formula & symmetry & system & functional & total magnetic moment per atom [Bohr magnetons per atom] & measured \\
\hline
Fe₃Co & #65 & - & PBE & 2.3 & Fe0.75Co0.25 (alloy, Im-3m): saturation moment per atom 2.45 μB (magnetization) \\
Mn₂AlB₂ MAB phase & - & - & LDA & 0.1 & - \\
FePtNi₂ & #25 & +0.75% uniaxial strain along [100] & PBEsol & 1.2 & - \\
Pt₂Fe₃ & #71 & - & PBE & 1.8 & - \\